How well do first-principles methods describe UPd2Si2 (I4/mmm)?

### Lattice constant a
| source | value | notes |
|---|---|---|
| measured | 4.097 Å | ThCr2Si2 type |
| measured | 4.121 Å | ThCr2Si2 type |
| DFT (PBEsol) | 3.996 Å | calculated |

### Lattice constant c
| source | value | notes |
|---|---|---|
| measured | 10.046 Å | ThCr2Si2 type |
| DFT (PBEsol) | 10.24 Å | calculated |

### Volume
| source | value | notes |
|---|---|---|
| measured | 17.67 Å³/atom | diffraction |
| DFT-LDA | 16.05 Å³/atom | calculated |
| MACE-MPA-0 (machine-learned potential) | 17.15 Å³/atom | calculated |
| mBEEF | 16.33 Å³/atom | calculated |
| MS1 | 16.39 Å³/atom | calculated |
| SevenNet-l3i5 (machine-learned potential) | 17.06 Å³/atom | calculated |
| r2SCAN meta-GGA | 17.2 Å³/atom | calculated |
| DFT (PBE) | 17.01 Å³/atom | calculated |
| DFT (PBEsol) | 16.36 Å³/atom | calculated |
| HSE06 hybrid DFT | 17.26 Å³/atom | calculated |
| PET-OMat-S (machine-learned potential) | 16.96 Å³/atom | calculated |